DFT results

BaGeN₂ in Cmce, no. 64 was studied in HISS, where its calculated bandgap energy E_g from HISS equals 4.09 eV and its calculated smallest vertical gap relative to the band gap E_g, both from HISS equals 0.00 eV.
Bi₂HgSnF₅ in P1̄, no. 2 was studied in HISS, where its calculated bandgap energy E_g from HISS equals 0.72 eV and its calculated smallest vertical gap relative to the band gap E_g, both from HISS equals 0.61 eV.
As measured, Cs2PtCl6 (Fm-3m) has an optical gap of 2.16 eV (powder). Within HISS, vacancy-ordered double perovskite Cs2PtCl6 in Fm-3m is found to have a calculated bandgap energy E_g from HISS of 4.05 eV and a calculated smallest vertical gap relative to the band gap E_g, both from HISS of 0.00 eV.
Measurements on KSbP2S6 (P21) find a band gap of 2.9 eV (powder, 295 K, UV-vis diffuse reflectance). Within HISS, KSbP2S6 in P21 is found to have a calculated bandgap energy E_g from HISS of 3.50 eV and a calculated smallest vertical gap relative to the band gap E_g, both from HISS of 0.00 eV.
Within HISS, Ag2Cd5In4Se12 in I222 is found to have a calculated bandgap energy E_g from HISS of 1.75 eV and a calculated smallest vertical gap relative to the band gap E_g, both from HISS of 0.00 eV.